crystal & symmetry & case & measured & theory & V/N [Å³ per atom] \\
\hline
TcNiSi2 & P21 & - & - & r2SCAN & 12 \\
Fe₂CuGe & P4/mmm, No. 123 & - & - & r2SCAN & 12 \\
Mo₄C & P2₁, No. 4 & - & - & r2SCAN & 14 \\
sulfur dioxide (SO₂) & Aea2, No. 41 & - & volume = 18.45 Å³/atom (143 K, diffraction) & r2SCAN+U+rVV10 & 17 \\
Mn2Au3 & I4/mmm & - & - & r2SCAN+rVV10 & 16 \\
LaAg₅In₂ & P2₁/m, No. 11 & - & - & r2SCAN & 21 \\
Cu₂FeF₆ & P1̄, No. 2 & - & - & r2SCAN+U & 14 \\
Sc₂Si & I4/mcm, No. 140 & - & - & r2SCAN & 20 \\
VSnAs₂ & C2/m, No. 12 & - & - & r2SCAN+rVV10 & 19 \\
YFe2GeC & Cmcm & no spin & - & r2SCAN & 13 \\
Ca2SiO4 & P-3m1 & - & Ca2SiO4 (P21/c): volume = 12.38 Å³/atom (diffraction) & r2SCAN & 13 \\
MgNiBO₄ & Pnma, No. 62 & - & - & r2SCAN+U & 9 \\
FeSc₃O₆ & P6̄m2, No. 187 & - & - & r2SCAN+U & 12 \\
ScMnSi₂ & Pmmn, No. 59 & - & - & r2SCAN & 15 \\
SrMn2Ge & Pmmn & - & - & r2SCAN & 24 \\
ZnTi₂GeS₆ & Cm, No. 8 & - & - & r2SCAN & 21 \\
K₅TiWO₂F₁₁ & Cm, No. 8 & - & - & r2SCAN & 18 \\
V₂WO₇ & P2₁, No. 4 & - & - & r2SCAN+U+rVV10 & 11 \\
Zn₃MnVN₄ & P4̄3m, No. 215 & - & - & r2SCAN & 13 \\
Hg₃IrO₆ & R3̄c, No. 167 & - & - & r2SCAN & 16 \\
CaNiPd₆ & Fm3̄m, No. 225 & - & - & r2SCAN & 15 \\
(AsF₃)(BF₃) & P1̄, No. 2 & - & - & r2SCAN+rVV10 & 14 \\
SrCO3 & P-62c & - & SrCO3 (Pnma): volume = 12.95 Å³/atom (diffraction) & r2SCAN & 15 \\
CuWO3 & Cmmm & - & - & r2SCAN & 13 \\
CoGa₂Se₃ & P3̄m1, No. 164 & - & - & r2SCAN+rVV10 & 23 \\
MgZrV₂Ge₂ & I4mm, No. 107 & - & - & PBEsol & 16 \\
La₃Sc₂AlO₉ & C2/c, No. 15 & - & - & r2SCAN & 12 \\
Fe₂AgGe & P3̄, No. 147 & - & - & r2SCAN & 14 \\
NaSr₅Ni₅O₁₅ & C2, No. 5 & - & - & r2SCAN+U & 12 \\
NaTlBr4 & P212121 & - & - & r2SCAN+rVV10 & 32 \\
Zn₂OS & P2₁, No. 4 & - & - & r2SCAN+rVV10 & 15 \\
Cu₃Cd₂O₅ & Cmmm, No. 65 & - & - & r2SCAN+U & 12 \\